Crystal	Space group	Functional	Formation energy [eV atom⁻¹]	observed
Mg$_3$Hg$_2$Se$_5$	I$\bar{4}$m2	PET-MAD-S 1.6 (machine-learned potential)	-0.98	-
Ca$_4$As$_2$ClI	R$\bar{3}$m	mBEEF	-1.72	-
CoVO$_3$	Cmcm	DFT-HSE06	-2.24	-
KO4Cl	I-42m	DFT-r2SCAN	-0.72	KO4Cl (Pnma): formation enthalpy -432.8 kJ/mol (298.15 K, evaluated thermochemical table)
In$_2$Ga$_2$PAs$_3$	Pmm2	r2SCAN+SOC	-0.40	-
LiHg2TlSe2S2	C2	MACE-MPA-0 (machine-learned potential)	-0.41	-
HfMn3CuZn	R3m	DFT-PBEsol	-0.05	-
Zn$_2$HfSiO$_6$	R3	r2SCAN+D3(BJ)-ATM	-2.60	-